First-principles data

Task: estimate the HSE06 result for RbAlSi (P-6m2).
Answer: calculated band gap 0.85 eV

Q: What does HSE06 give for SnSe2 (I4/mmm)?
A: The calculated band gap is 0.00 eV.
As measured, SnSe2 (P-3m1) has a band gap of 1.2 eV (300 K, optical absorption).